Simulation summary

We ran r2SCAN+U on orthorhombic Dy₂MnSbO₇ (Imma, no. 74) and found that its density is 7.64 g/cc and its decomposition energy (negative if stable) is 9 meV/atom.

Experiment gives TcO2 (P21/c) a formation enthalpy of -431 kJ/mol. We ran DFT-r2SCAN on TcO2 (Pbcn) and found that its E_form is -1.67 eV per atom.

Measurements on ZrTe2 (P-3m1) find a formation enthalpy of -1.016 eV/atom (powder, 298.15 K, fluorine combustion calorimetry). When 1T-zirconium(IV) telluride (P3̄m1, no. 164) is calculated with r2SCAN+D4, the E_form is -1.06 eV per atom.

When tetragonal CsTlTe₂ (I4/mcm, no. 140) is calculated with DFT-HSE06, the computed lowest direct bandgap is 1.67 eV, the density is 5.89 g/cc and the decomposition energy (negative if stable) is 13 meV/atom.